* tetragonal Sn₂SbTe (space group P4/mmm), wavelength: 633, thickness: 10: PBEsol, from the optical spectrum Drude plasma frequency 6.25 eV
* Lu2SnC (space group P63/mmc), wavelength: 633, thickness: 10: PBEsol, from the optical spectrum Drude plasma frequency 4.56 eV
* hexagonal ZrMoP (space group P6̄2m): r2SCAN, from the optical spectrum Drude plasma frequency 2.41 eV
* orthorhombic CsNb₂Te₄ (space group Pmm2): r2SCAN, from the optical spectrum Drude plasma frequency 1.50 eV
* BaMgSbAs (space group I4/mmm): r2SCAN+rVV10, from the optical spectrum Drude plasma frequency 3.14 eV
* trigonal Co₃Al₂Si₄ (space group P3̄m1): r2SCAN, from the optical spectrum Drude plasma frequency 5.76 eV
* PtSn4-type IrSn₄: r2SCAN, from the optical spectrum Drude plasma frequency 4.39 eV
* rhombohedral Ti₂Al₆SiC (space group R3̄m): r2SCAN, from the optical spectrum Drude plasma frequency 6.34 eV
* YIrP (space group P-6m2): r2SCAN, from the optical spectrum Drude plasma frequency 5.16 eV
* tetragonal CaPt₂Si (space group I4/mcm): r2SCAN, from the optical spectrum Drude plasma frequency 4.08 eV
* cubic perovskite SrPdH₃: r2SCAN, from the optical spectrum Drude plasma frequency 5.57 eV
* tetragonal CaSn₂Bi (space group P4/mmm), wavelength: 633, thickness: 10: PBE, from the optical spectrum Drude plasma frequency 6.89 eV
* cubic MgAuIn (space group F4̄3m), wavelength: 633, thickness: 10: PBE, from the optical spectrum Drude plasma frequency 7.31 eV
* tetragonal YNiSi (space group I4₁md): r2SCAN, from the optical spectrum Drude plasma frequency 4.14 eV
* cubic CuS (space group F4̄3m): r2SCAN, from the optical spectrum Drude plasma frequency 5.86 eV [observed: CuS (P63/mmc): plasma energy 4.02 eV (nanostructure, Drude fit)]
* tetragonal Na₃SrNiGe (space group P4/nmm), wavelength: 633, thickness: 10: PBEsol, from the optical spectrum Drude plasma frequency 3.37 eV